Computed values

We ran GGA-PBEsol on hexagonal-diamond germanium [P6$_3$/mmc, hexagonal] and found that its volume per atom is 22.8 Å^3/atom. Experiment gives Ge (Fd-3m) a volume of 22.64 Å³/atom (298 K, diffraction).

When 2H-molybdenum ditelluride is calculated with rVV10, the volume per atom is 26.8 Å^3/atom. Experiment gives MoTe2 (P63/mmc) a volume of 24.96 Å³/atom (diffraction).

We ran HSEsol on SrCaY2Au4Zn4 [C2/m] and found that its volume per atom is 21.9 Å^3/atom.

When MnCo$_2$Pd [P4mm, tetragonal] (6 GPa) is calculated with r²SCAN, the volume per atom is 12.4 Å^3/atom.

We ran PET-OMat-S (machine-learned potential) on Sr$_2$TiSnO$_6$ [I4/m, tetragonal] and found that its volume per atom is 13.0 Å^3/atom.

We ran PET-MAD-S 1.6 (machine-learned potential) on MgScAu$_2$ [Fm-3m, cubic] and found that its volume per atom is 18.6 Å^3/atom.

We ran SCAN on BaPbSe$_2$ [P6$_3$/mmc, hexagonal] and found that its volume per atom is 32.6 Å^3/atom.

When SrAgI$_2$Br [C2, monoclinic] is calculated with WC, the volume per atom is 34.7 Å^3/atom.

When TiTaMoIr [F-43m, cubic] is calculated with TPSS, the volume per atom is 15.7 Å^3/atom.

We ran LDA on InAl5N6 [P31m] and found that its volume per atom is 10.9 Å^3/atom.

When AuFe$_2$Zn [P4/mmm, tetragonal] is calculated with r²SCAN, the volume per atom is 13.8 Å^3/atom.

When CuAuCdSiTe$_4$ [I-4, tetragonal] is calculated with PBEsol+D3(BJ), the volume per atom is 27.6 Å^3/atom.

When AgCd$_2$GaSeS$_3$ [Cm, monoclinic] is calculated with r²SCAN, the volume per atom is 24.2 Å^3/atom.

We ran GGA-PBEsol on CdHgZn2Se4 [P3m1] (at 4 GPa) and found that its volume per atom is 23.8 Å^3/atom.

We ran r²SCAN+SOC on ZrTi2AgIn2 [I4/mmm] and found that its volume per atom is 19.2 Å^3/atom.

When HfTiGe [I4/mmm] is calculated with r²SCAN, the volume per atom is 17.6 Å^3/atom.